Calculated properties

ordered GaTe₀.₅Se₀.₅ (P-6m2), +2.4% (0001) biaxial strain; DFT (LDA); energy relative to the unstrained cell: 8.503 meV/atom; mean in-plane stress, positive in tension: 2.138 GPa
TiO₂ (titanium dioxide), atomically thin sheet; DFT-HSE06; ionization energy: 9.37 eV
InAlAsSb (Pmm2), +3.6% uniaxial strain along [001]; MACE-MPA-0+D3(BJ) (machine-learned potential); energy relative to the unstrained cell: 4.405 meV/atom; uniaxial stress, positive in tension: 1.424 GPa
SrAl₂Ge₂ (strontium aluminum germanide) (P-3m1); DFT-PBE; density of states within about 0.2 eV of the Fermi level: 0.117 states/eV per atom; Drude plasma energy (mean over directions): 1.572 eV; Drude plasma energy (in the basal plane): 1.801 eV; Drude plasma energy (along c): 0.964 eV; resistivity times mean free path, ρλ (mean over directions): 93.62 10⁻¹⁶ Ω m²; resistivity times mean free path, ρλ (in the basal plane): 74.08 10⁻¹⁶ Ω m²
LiCrS₂ (lithium chromium sulfide) (C2/m); DFT-PBEsol; shortest distance from Li to its first shell of neighbours: 2.538 Å; longest distance from Li to its first shell of neighbours: 2.566 Å
AlB5N6 (P-6m2); PBE+D3(BJ); computed smallest direct gap: 3.673 eV
NbW₃CrN₅ (niobium tungsten chromium nitride) (P3m1), (0001) biaxial strain, ε_∥ = -1.5%, ε_⊥ = 0; DFT-PBE; magnetic moment: 0.05 μB per atom
Y₂GaAs₃ (yttrium gallium arsenide) (P-6m2); DFT-PBEsol; formation energy: -0.86 eV per atom
TiAlPbLaO₆ (P4/nmm); SCAN; hole mass (harmonic mean over directions): 0.971 m_e
AlLa intermetallic (Pm-3m); DFT-r2SCAN; elastic constant C44: 52.58 GPa; Poisson's ratio (Hill average): 0.244; longitudinal speed of sound in a polycrystal: 4.342 km/s; transverse speed of sound in a polycrystal: 2.526 km/s; elastic Debye temperature: 275.8 K
MnFe2Co2Ni7 (P-4m2); MACE-MPA-0 (machine-learned potential); formation energy: -0.07 eV per atom
Li₂SiO₃ (lithium metasilicate) (Cmc2₁); DFT-PBE (remark: doubtful: it includes the strain energy of another functional's geometry); formation energy: -2.54 eV per atom; vs experiment: formation enthalpy -1648.1 kJ/mol (298 K)
SrBa₂F₆ (strontium barium fluoride) (P-3m1), strained +3.38% in shear between [0001] and [11-20]; MACE-MPA-0 (machine-learned potential); energy relative to the unstrained cell: 1.807 meV/atom; shear stress: 0.876 GPa
NiAs₂ (nickel diarsenide) (Pa-3), keeping the PtAs₂ lattice; DFT-PBE; Poisson's ratio (Hill average): 0.214; longitudinal speed of sound in a polycrystal: 4.179 km/s; transverse speed of sound in a polycrystal: 2.520 km/s; elastic Debye temperature: 313.4 K
Ga4NP3 (P-4m2), +6.75% shear strain between [100] and [001]; DFT-PBE (remark: without LO-TO splitting); highest zone-center phonon: 460 cm⁻¹
safflorite (cobalt diarsenide) (Pnnm); DFT-PBE; volume: 15.7 Å³ per atom; vs experiment: CoAs2 (P21/c): volume 15.42 Å³/atom (diffraction)